First-principles data

compound  space group  theory  remark  result  experiment
B1 barium sulfide  -  PBE+D3  -  G (polycrystalline average) 25.4 GPa; polycrystalline elastic modulus E 64.2 GPa; polycrystalline Poisson's ratio ν 0.261; elastic stiffness constant C11 102 GPa; elastic stiffness constant C12 16.2 GPa; elastic stiffness constant C13 16.2 GPa  -
rock-salt LaTe  Fm-3m  optB88-vdW  -  G (polycrystalline average) 22.3 GPa; polycrystalline elastic modulus E 59.2 GPa; polycrystalline Poisson's ratio ν 0.328; elastic stiffness constant C11 148 GPa; elastic stiffness constant C12 12.2 GPa; elastic stiffness constant C13 12.2 GPa  -
YBCO-124 (Ba2YCu4O8)  -  HSE06  -  G (polycrystalline average) 33.8 GPa; polycrystalline elastic modulus E 92.0 GPa; polycrystalline Poisson's ratio ν 0.363; elastic stiffness constant C11 276 GPa; elastic stiffness constant C12 67.8 GPa; elastic stiffness constant C13 104 GPa  -
monoclinic indium niobate  -  optB86b-vdW  -  G (polycrystalline average) 63.3 GPa; polycrystalline elastic modulus E 169 GPa; polycrystalline Poisson's ratio ν 0.333; elastic stiffness constant C11 245 GPa; elastic stiffness constant C12 142 GPa; elastic stiffness constant C13 142 GPa  -
Cr2O3  R-3c  r²SCAN+rVV10  -  G (polycrystalline average) 118 GPa; polycrystalline elastic modulus E 304 GPa; polycrystalline Poisson's ratio ν 0.289; elastic stiffness constant C11 370 GPa; elastic stiffness constant C12 157 GPa; elastic stiffness constant C13 186 GPa  shear modulus = 130 GPa (α-alumina structure, polycrystal, 300 K), Young's modulus = 283 GPa (bulk oxide), Poisson's ratio = 0.266 (isotropic average of measured elastic constants), C11 = 374 GPa (eskolaite, 298 K), C12 = 148 GPa (single crystal), C13 = 175 GPa (single crystal)
fcc aluminum  -  vdW-DF3-opt2  -  G (polycrystalline average) 28.3 GPa; polycrystalline elastic modulus E 75.6 GPa; polycrystalline Poisson's ratio ν 0.336; elastic stiffness constant C11 111 GPa; elastic stiffness constant C12 59.8 GPa; elastic stiffness constant C13 59.8 GPa  shear modulus = 25 GPa, Young's modulus = 70 GPa (bulk), Poisson's ratio = 0.33 (>99.5% pure), C11 = 108 GPa (fcc, single crystal, 298 K), C12 = 60.41 GPa (single crystal, 298 K)
Cr2Ca3Si3O12  No. 230  PBE0  -  G (polycrystalline average) 96.4 GPa; polycrystalline elastic modulus E 241 GPa; polycrystalline Poisson's ratio ν 0.249; elastic stiffness constant C11 310 GPa; elastic stiffness constant C12 85.3 GPa; elastic stiffness constant C13 85.3 GPa  shear modulus = 92 GPa (uvarovite, garnet, single crystal, 298 K), C11 = 304 GPa (uvarovite, garnet, single crystal, 298 K), C12 = 91 GPa (uvarovite, garnet, single crystal, 298 K)
CeSn3  Pm-3m  PBEsol  -  G (polycrystalline average) 37.4 GPa; polycrystalline elastic modulus E 94.9 GPa; polycrystalline Poisson's ratio ν 0.270; elastic stiffness constant C11 105 GPa; elastic stiffness constant C12 50.8 GPa; elastic stiffness constant C13 50.8 GPa  Young's modulus = 69 GPa (nanoindentation), C11 = 81 GPa
LaFe4Sb12  Im-3  r²SCAN+D4  -  G (polycrystalline average) 66.4 GPa; polycrystalline elastic modulus E 155 GPa; polycrystalline Poisson's ratio ν 0.169; elastic stiffness constant C11 196 GPa; elastic stiffness constant C12 19.4 GPa; elastic stiffness constant C13 19.4 GPa  shear modulus = 57 GPa (skutterudite, 298 K, 99% dense), Young's modulus = 141 GPa (ultrasound and nanoindentation), Poisson's ratio = 0.23 (skutterudite, 298 K, 99% dense)
kalininite (zinc thiochromite)  -  SCAN  -  G (polycrystalline average) 48.0 GPa; polycrystalline elastic modulus E 124 GPa; polycrystalline Poisson's ratio ν 0.291; elastic stiffness constant C11 148 GPa; elastic stiffness constant C12 74.1 GPa; elastic stiffness constant C13 74.1 GPa  -
hcp holmium  No. 194  r²SCAN0  perhaps far from converged in the k-mesh  G (polycrystalline average) 37.7 GPa; polycrystalline elastic modulus E 88.9 GPa; polycrystalline Poisson's ratio ν 0.181; elastic stiffness constant C11 98.6 GPa; elastic stiffness constant C12 30.3 GPa; elastic stiffness constant C13 11.7 GPa  shear modulus = 26.3 GPa (CRC handbook value), Young's modulus = 64.8 GPa (hcp, 298 K), Poisson's ratio = 0.231 (298 K), C11 = 76.5 GPa (295 K, measured values compiled by Hearmon), C12 = 25.6 GPa (295 K, measured values compiled by Hearmon), C13 = 21.5 GPa (hcp, 300 K)
cesium silver bismuth bromide double perovskite  -  optB88-vdW  -  G (polycrystalline average) 9.74 GPa; polycrystalline elastic modulus E 25.9 GPa; polycrystalline Poisson's ratio ν 0.332; elastic stiffness constant C11 44.8 GPa; elastic stiffness constant C12 16.2 GPa; elastic stiffness constant C13 16.2 GPa  Young's modulus = 22.6 GPa, C11 = 44.5 GPa (by inelastic x-ray scattering, on a single crystal), C12 = 19.4 GPa (single crystal, 293 K, Brillouin light scattering)
CrAs  Pnma  PBE+U  -  G (polycrystalline average) 41.8 GPa; polycrystalline elastic modulus E 107 GPa; polycrystalline Poisson's ratio ν 0.286; elastic stiffness constant C11 121 GPa; elastic stiffness constant C12 60.0 GPa; elastic stiffness constant C13 63.3 GPa  -
filled skutterudite Ru4PrP12  -  OFR2  -  G (polycrystalline average) 106 GPa; polycrystalline elastic modulus E 264 GPa; polycrystalline Poisson's ratio ν 0.245; elastic stiffness constant C11 312 GPa; elastic stiffness constant C12 102 GPa; elastic stiffness constant C13 102 GPa  -
chalcopyrite CuGaSe2  I-42d  revPBE+D3  -  G (polycrystalline average) 28.7 GPa; polycrystalline elastic modulus E 75.8 GPa; polycrystalline Poisson's ratio ν 0.322; elastic stiffness constant C11 94.0 GPa; elastic stiffness constant C12 59.3 GPa; elastic stiffness constant C13 59.5 GPa  -
CsCl-type AgLa  -  PBE+D3  -  G (polycrystalline average) 15.1 GPa; polycrystalline elastic modulus E 41.7 GPa; polycrystalline Poisson's ratio ν 0.376; elastic stiffness constant C11 65.5 GPa; elastic stiffness constant C12 51.6 GPa; elastic stiffness constant C13 51.6 GPa  C11 = 60.3 GPa (270 K, elastic constant measurement), C12 = 43.2 GPa (270 K, elastic constant measurement)
orthorhombic CsPbBr3  Pnma  r2SCAN  -  G (polycrystalline average) 7.04 GPa; polycrystalline elastic modulus E 18.8 GPa; polycrystalline Poisson's ratio ν 0.335; elastic stiffness constant C11 29.2 GPa; elastic stiffness constant C12 12.0 GPa; elastic stiffness constant C13 17.8 GPa  Young's modulus = 15.8 GPa
yttrium nickel borocarbide  No. 139  r²SCANh  -  G (polycrystalline average) 80.1 GPa; polycrystalline elastic modulus E 212 GPa; polycrystalline Poisson's ratio ν 0.322; elastic stiffness constant C11 307 GPa; elastic stiffness constant C12 144 GPa; elastic stiffness constant C13 152 GPa  C11 = 284 GPa (single crystal, 300 K, ultrasonic time of flight), C12 = 145 GPa (300 K, time of flight), C13 = 125 GPa (300 K, ultrasound)
olivine cobalt orthosilicate  -  HSE06  -  G (polycrystalline average) 64.3 GPa; polycrystalline elastic modulus E 168 GPa; polycrystalline Poisson's ratio ν 0.308; elastic stiffness constant C11 200 GPa; elastic stiffness constant C12 98.6 GPa; elastic stiffness constant C13 99.2 GPa  shear modulus = 62 GPa (olivine, single crystal, 298 K, Hill average of single-crystal constants, resonance), Poisson's ratio = 0.316 (olivine, single crystal, 298 K, Hill average of single-crystal constants, resonance)
hcp Sc  P63/mmc  r²SCANh  -  G (polycrystalline average) 41.4 GPa; polycrystalline elastic modulus E 101 GPa; polycrystalline Poisson's ratio ν 0.216; elastic stiffness constant C11 117 GPa; elastic stiffness constant C12 44.5 GPa; elastic stiffness constant C13 17.9 GPa  shear modulus = 29.1 GPa (CRC handbook value), Young's modulus = 74.4 GPa (α, 300 K), Poisson's ratio = 0.279 (hcp, α, 298 K), C11 = 99.3 GPa (hcp, single crystal, 298 K), C12 = 45.7 GPa (hcp, single crystal, 298 K), C13 = 29.4 GPa (single crystal)
γ-germanium nitride  No. 227  r2SCAN  -  G (polycrystalline average) 182 GPa; polycrystalline elastic modulus E 438 GPa; polycrystalline Poisson's ratio ν 0.205; elastic stiffness constant C11 404 GPa; elastic stiffness constant C12 169 GPa; elastic stiffness constant C13 169 GPa  shear modulus = 188 GPa (laser ultrasonics)
rocksalt calcium telluride  -  vdW-DF2  -  G (polycrystalline average) 23.5 GPa; polycrystalline elastic modulus E 57.6 GPa; polycrystalline Poisson's ratio ν 0.227; elastic stiffness constant C11 76.3 GPa; elastic stiffness constant C12 14.7 GPa; elastic stiffness constant C13 14.7 GPa  -
aluminum oxyhydroxide  No. 31  rev-vdW-DF2  -  G (polycrystalline average) 141 GPa; polycrystalline elastic modulus E 330 GPa; polycrystalline Poisson's ratio ν 0.170; elastic stiffness constant C11 406 GPa; elastic stiffness constant C12 70.8 GPa; elastic stiffness constant C13 93.4 GPa  shear modulus = 145.2 GPa (single crystal, Brillouin scattering)
stibnite Sb2S3  Pnma  r²SCAN+D3  -  G (polycrystalline average) 16.9 GPa; polycrystalline elastic modulus E 42.2 GPa; polycrystalline Poisson's ratio ν 0.250; elastic stiffness constant C11 33.0 GPa; elastic stiffness constant C12 16.1 GPa; elastic stiffness constant C13 12.3 GPa  -
calcium fluoride phosphate  No. 176  PBE0  -  G (polycrystalline average) 42.2 GPa; polycrystalline elastic modulus E 109 GPa; polycrystalline Poisson's ratio ν 0.293; elastic stiffness constant C11 140 GPa; elastic stiffness constant C12 40.9 GPa; elastic stiffness constant C13 66.0 GPa  shear modulus = 46.6 GPa (fluorapatite, isotropic polycrystalline average), Young's modulus = 120 GPa (apatite, powder, natural mineral, isotropic compact, extrapolated from high pressure to full density, ultrasonic wave propagation), Poisson's ratio = 0.27 (fluorapatite, isotropic polycrystal average), C11 = 150.5 GPa (fluorapatite, single crystal, 298 K, natural Durango crystal, adiabatic, ultrasonic pulse superposition), C12 = 44.5 GPa (fluorapatite, single crystal, 298 K), C13 = 56 GPa (fluorapatite, 298 K)
blythite (Mn5Si3O12)  -  PBE0  -  G (polycrystalline average) 60.6 GPa; polycrystalline elastic modulus E 160 GPa; polycrystalline Poisson's ratio ν 0.322  -
rutile magnesium fluoride  -  BEEF-vdW  -  G (polycrystalline average) 50.6 GPa; polycrystalline elastic modulus E 128 GPa; polycrystalline Poisson's ratio ν 0.262; elastic stiffness constant C11 124 GPa; elastic stiffness constant C12 76.1 GPa; elastic stiffness constant C13 54.5 GPa  shear modulus = 54.7 GPa, Young's modulus = 110 GPa, Poisson's ratio = 0.269, C11 = 138 GPa (single crystal), C12 = 88 GPa (single crystal), C13 = 61.5 GPa (tetragonal, single crystal, 298 K)
forsterite (magnesium orthosilicate)  -  B3LYP  -  G (polycrystalline average) 77.6 GPa; polycrystalline elastic modulus E 193 GPa; polycrystalline Poisson's ratio ν 0.243; elastic stiffness constant C11 195 GPa; elastic stiffness constant C12 70.0 GPa; elastic stiffness constant C13 61.4 GPa  shear modulus = 81.8 GPa (forsterite, 298 K, resonance ultrasonic spectroscopy), Young's modulus = 201 GPa (orthorhombic, 293 K, polycrystal average from single-crystal data), Poisson's ratio = 0.242 (forsterite)
cubic europium(II) fluoride  -  r2SCAN  -  G (polycrystalline average) 33.0 GPa; polycrystalline elastic modulus E 86.7 GPa; polycrystalline Poisson's ratio ν 0.312; elastic stiffness constant C12 53.5 GPa; elastic stiffness constant C13 53.5 GPa; elastic stiffness constant C44 31.7 GPa  shear modulus = 30.81 GPa (fluorite, 300 K, Hill average, ultrasonic pulse), Poisson's ratio = 0.294 (fluorite, 300 K, Hill average, ultrasonic pulse), C12 = 43.4 GPa (fluorite, single crystal, 300 K, ultrasonic), C44 = 29.9 GPa (fluorite, single crystal, 300 K, ultrasonic)
yttrium hexaboride  No. 221  vdW-DF3-opt2  -  G (polycrystalline average) 78.6 GPa; polycrystalline elastic modulus E 205 GPa; polycrystalline Poisson's ratio ν 0.305; elastic stiffness constant C11 468 GPa; elastic stiffness constant C12 29.4 GPa; elastic stiffness constant C13 29.4 GPa  Young's modulus = 383 GPa
L12 trinickel silicide  -  optB88-vdW  -  G (polycrystalline average) 96.9 GPa; polycrystalline elastic modulus E 252 GPa; polycrystalline Poisson's ratio ν 0.300; elastic stiffness constant C11 304 GPa; elastic stiffness constant C12 163 GPa; elastic stiffness constant C13 163 GPa  Young's modulus = 139.3 GPa
monoclinic Cu2GeS3  Cc  r²SCANh  -  G (polycrystalline average) 37.3 GPa; polycrystalline elastic modulus E 97.2 GPa; polycrystalline Poisson's ratio ν 0.302; elastic stiffness constant C11 144 GPa; elastic stiffness constant C12 55.5 GPa; elastic stiffness constant C13 47.2 GPa  -